According to GW (G0W0@r²SCAN), K2Cd2OSe2 [C2/m] (+3% biaxial strain in the (010) plane, other dimensions held) has a computed VBM–CBM gap of 2.4 eV.
According to hybrid DFT (HSE06), tetragonal SrAgSeCl [P4/nmm, No. 129] (on the lattice of SrAgTeCl) has a computed lowest direct band-gap energy E<sub>dir</sub> of 1.728 eV.
At the DFT (r2SCAN) level, rhombohedral LuSc<sub>2</sub>Ga<sub>2</sub>N<sub>5</sub> [R-3m, No. 166] shows a ΔH<sub>f</sub> of -1.3 eV/atom.
According to DFT-PBEsol, Hf3TaTi6Ir2 [R3m] has a ΔH<sub>f</sub> of -0.4 eV/atom.
At the DFT-PBEsol level, Ti2CuB2 [P4/mbm] shows a density of electronic states g(E) within roughly 0.2 eV on either side of the Fermi level of 0.555 states/eV per atom, a shear modulus (VRH average) of 124.8 GPa, a VRH Young's modulus of 311.9 GPa, a stiffness matrix element C11 of 300.2 GPa, a stiffness matrix element C12 of 131.1 GPa and a stiffness matrix element C13 of 180.3 GPa.
According to DFT-PBEsol, anatase TiO2 [I41/amd] (+1.5% shear strain between [001] and [100]) (remark: without LO-TO splitting) has a highest-frequency Γ mode without LO–TO splitting of 619 cm^-1. When unstrained TiO2 (anatase, I41/amd) is measured, the highest zone-centre phonon is 639 cm⁻¹ (powder, Raman).
According to hybrid DFT (HSE06), cubic BeO<sub>2</sub> [Pa-3, No. 205] (remark: doubtful) has a direction-averaged hole mass m<sub>h</sub> (harmonic mean) of 1.016 m₀.
At the DFT-PBEsol level, tetragonal WRu<sub>5</sub>Si<sub>4</sub> [P4/mmm, No. 123] shows a ΔH<sub>f</sub> of -0.6 eV/atom.
According to MACE-MPA-0 (machine-learned potential), tetragonal VCu<sub>2</sub>Zn [P4/mmm, No. 123] has a shear modulus (VRH average) of 36.93 GPa, a VRH Young's modulus of 101.3 GPa, a stiffness matrix element C11 of 221.8 GPa, a stiffness matrix element C12 of 51.22 GPa, a stiffness matrix element C13 of 115.1 GPa and a stiffness matrix element C33 of 182.3 GPa.
At the hybrid DFT (HSE06) level, ordered Sr0.5Ca0.5YAu2Zn2 [C2/m] (biaxially strained by -1.2% in the (001) plane) (remark: doubtful: the average over energy may be far from the value at the Fermi level itself, and can even change the other way) shows a density of electronic states g(E) within roughly 0.4 eV on either side of the Fermi level of 0.518 states/eV per atom.
According to TASK, FrRb3I4 [Cmmm] (on the lattice of FrK3I4) has a computed VBM–CBM gap of 6.9 eV.
At the DFT (r2SCAN) level, orthorhombic Mo<sub>2</sub>Nb<sub>2</sub>CN<sub>3</sub> [Pmm2, No. 25] (on the lattice of Ta2Nb2CN3) shows an EPC constant λ of 0.248 and a 300 K electron mean free path of 9.730 nm.
At the hybrid DFT (HSE06) level, monoclinic Pb<sub>2</sub>Sn<sub>2</sub>Se<sub>2</sub>STe [Cm, No. 8] (+1% biaxial strain in the (001) plane) shows a (001) out-of-plane strain of -1.701 %.
According to r²SCAN+D3(BJ), rhombohedral Bi<sub>3</sub>SbSe<sub>2</sub>Te<sub>4</sub> [R3m, No. 160] (+0.75% uniaxial strain along [1-100]) has an E(ε) − E(0) of 0.306 meV atom⁻¹ and a longitudinal stress in uniaxial tension (+) or compression (−) of 0.410 GPa.
At the DFT-PBEsol level, tetragonal Hf<sub>2</sub>ZnCd [P4/mmm, No. 123] (on the lattice of Hf2ZnIn) shows an ab-plane ρ × λ of 6.989 10⁻¹⁶ Ω m².
According to DFT (r2SCAN), orthorhombic SrLaKSSe<sub>2</sub> [Cmcm, No. 63] has an effective mass of electrons of 0.77 m₀.
At the r²SCAN-L level, rhombohedral Sn<sub>3</sub>SiGe<sub>4</sub> [R3m, No. 160] shows an average volume per atom of 27 Å³/atom.
According to MACE-MPA-0 (machine-learned potential), orthorhombic La<sub>3</sub>P<sub>2</sub>O [Immm, No. 71] has an average volume per atom of 24 Å³/atom.
According to hybrid DFT (HSE06), MgCrCl6 [R-3] has a ΔH<sub>f</sub> of -1.2 eV/atom.
According to hybrid DFT (HSE06), trigonal Y<sub>3</sub>GeS<sub>2</sub> [P-3m1, No. 164] has a computed VBM–CBM gap of 0.0 eV.
At the optB88-vdW level, Ga5P2Sb3 [Imm2] (remark: doubtful: the gap is so narrow that the bands may be crossed or inverted) shows a computed lowest direct band-gap energy E<sub>dir</sub> of 0.032 eV. Experiment gives GaP0.40Sb0.60 (alloy, zinc blende, F-43m) a band gap of 1.04 eV (film, 300 K, spectroscopic ellipsometry).
According to PET-MAD-S 1.6 (machine-learned potential), BaCaAg2As2 [P-3m1] has a lowest optical-branch frequency at the BZ center (negative for an imaginary mode) of 58.38 cm^-1.
At the DFT (LDA) level, monoclinic Al<sub>3</sub>PAsSb [Cm, No. 8] (remark: doubtful) shows a direction-averaged hole mass m<sub>h</sub> (harmonic mean) of 0.408 m₀.
At the HSEsol level, cubic AuMgCuZn [F-43m, No. 216] shows a computed VBM–CBM gap of 0.0 eV.